{"formula": "rhombohedral ordered Mg₀.₅Zn₀.₅SnO₃", "sg": "R3, no. 146", "xc": "DFT-PBE", "VRH shear modulus G [GPa]": 57.92, "E_Hill [GPa]": 152.9, "max. Γ phonon freq. (computed cell) [1/cm]": 590.4, "ΔH_mix relative to ZnSnO₃ (R3̄) and MgSnO₃ (R3̄) [meV per atom]": -1.967, "direction-averaged hole mass mh (harmonic mean) [mₑ]": 2.218}
{"formula": "trigonal TiMo₃C₂N₂", "sg": "P3̄m1, no. 164", "xc": "PET-OMAD-S (machine-learned potential)", "VRH shear modulus G [GPa]": 195.1, "E_Hill [GPa]": 484.4, "elastic stiffness coefficient c11 [GPa]": 528.0, "elastic stiffness coefficient c12 [GPa]": 170.9, "elastic stiffness coefficient c13 [GPa]": 187.9, "elastic stiffness coefficient c33 [GPa]": 684.3}
{"formula": "rhombohedral ordered Al₀.₅In₀.₅GaS₃", "sg": "R3, no. 146", "xc": "PET-OMAD-S (machine-learned potential)", "VRH shear modulus G [GPa]": 32.02, "E_Hill [GPa]": 85.71, "max. Γ phonon freq. (computed cell) [1/cm]": 375.5, "ΔH_mix relative to InGaS₃ (R3c) and AlGaS₃ (R3c) [meV per atom]": 2.155, "ν_VRH": 0.338, "aggregate compressional wave velocity VP [km s⁻¹]": 5.587}
{"formula": "HgZnSeTe", "sg": "P3m1", "xc": "DFT-PBEsol", "VRH shear modulus G [GPa]": 16.59, "E_Hill [GPa]": 44.60, "elastic stiffness coefficient c11 [GPa]": 65.97, "elastic stiffness coefficient c12 [GPa]": 37.16, "elastic stiffness coefficient c13 [GPa]": 33.47, "elastic stiffness coefficient c33 [GPa]": 93.94}
{"formula": "HfZrTiN3", "sg": "Imm2", "xc": "PET-MAD-S 1.6 (machine-learned potential)", "VRH shear modulus G [GPa]": 136.8, "E_Hill [GPa]": 341.2, "ν_VRH": 0.246, "aggregate compressional wave velocity VP [km s⁻¹]": 6.761, "polycrystalline shear wave velocity [km s⁻¹]": 3.921, "ΘD (elastic) [K]": 579.4}
{"formula": "monoclinic ordered Ta₀.₅Nb₀.₅As₀.₅P₀.₅", "sg": "Pc, no. 7", "xc": "DFT-PBEsol", "VRH shear modulus G [GPa]": 113.3, "E_Hill [GPa]": 285.4, "ν_VRH": 0.259}
{"formula": "rhombohedral ordered Cd₀.₈Zn₀.₂S₀.₆Se₀.₄", "sg": "R3m, no. 160", "xc": "MACE-MPA-0 (machine-learned potential)", "VRH shear modulus G [GPa]": 14.81, "E_Hill [GPa]": 40.21, "elastic stiffness coefficient c11 [GPa]": 70.13, "elastic stiffness coefficient c12 [GPa]": 35.31, "elastic stiffness coefficient c13 [GPa]": 32.09, "elastic stiffness coefficient c33 [GPa]": 85.84}
{"formula": "cubic ordered Cd₀.₂₅Hg₀.₇₅Te", "sg": "P4̄3m, no. 215", "xc": "PET-MAD-S 1.6 (machine-learned potential)", "VRH shear modulus G [GPa]": 8.21, "E_Hill [GPa]": 22.97, "ΔH_mix relative to CdTe (F4̄3m) and HgTe (F4̄3m) [meV per atom]": 0.323, "ν_VRH": 0.399, "aggregate compressional wave velocity VP [km s⁻¹]": 2.613, "polycrystalline shear wave velocity [km s⁻¹]": 1.070}
{"formula": "orthorhombic Nb₆B₃C", "sg": "Amm2, no. 38", "xc": "PET-OMAD-S (machine-learned potential)", "VRH shear modulus G [GPa]": 152.7, "E_Hill [GPa]": 375.0, "max. Γ phonon freq. (computed cell) [1/cm]": 618.8, "ΔH_mix relative to Nb₃B₂ (P4/mbm) and Nb₃C₂ (P4/mbm) [meV per atom]": -15.30, "ν_VRH": 0.228, "aggregate compressional wave velocity VP [km s⁻¹]": 7.276}
{"formula": "Ti3SeS2", "sg": "Cm", "xc": "DFT-PBEsol", "VRH shear modulus G [GPa]": 103.2, "E_Hill [GPa]": 250.8}
{"formula": "rhombohedral BiSbSeTe₂", "sg": "R3m, no. 160", "xc": "SevenNet-l3i5+D3(BJ) (machine-learned potential)", "VRH shear modulus G [GPa]": 16.58, "E_Hill [GPa]": 44.12, "elastic stiffness coefficient c11 [GPa]": 70.63, "elastic stiffness coefficient c12 [GPa]": 30.80, "elastic stiffness coefficient c13 [GPa]": 35.63, "elastic stiffness coefficient c33 [GPa]": 49.38}
{"formula": "zinc-blende GaAs", "sg": "F4̄3m, no. 216", "experiment": "shear modulus = 46.6 GPa, Young's modulus = 117 GPa, C11 = 118 GPa (zincblende), C12 = 53.8 GPa (zinc blende, 300 K), C44 = 59.9 GPa (zincblende, 300 K), Poisson's ratio = 0.24", "xc": "MACE-MPA-0 (machine-learned potential)", "VRH shear modulus G [GPa]": 33.21, "E_Hill [GPa]": 85.06, "elastic stiffness coefficient c11 [GPa]": 92.00, "elastic stiffness coefficient c12 [GPa]": 50.91, "elastic stiffness coefficient c44 [GPa]": 45.83, "ν_VRH": 0.281}